First-principles data

Within HSE06, Lu2VAsO8 (I-4m2) is found to have a theoretical band gap of 5.05 eV.

When MoCl3 (C2/c) is measured, the volume is 22.32 Å³/atom (diffraction). MoCl3 (R-3c) was studied in PBEsol (remark: not the ground state), where its atomic volume equals 21.7 Å³/atom.

ScPdGaAl4 (P4/mmm) was studied in r2SCAN, where its ρ(300 K) equals 13.2 micro-ohm cm.

Within r2SCAN, In2Ga3Al2P7 (R3m) (remark: without LO-TO splitting) is found to have a top zone-centre optical mode of 461 cm-1.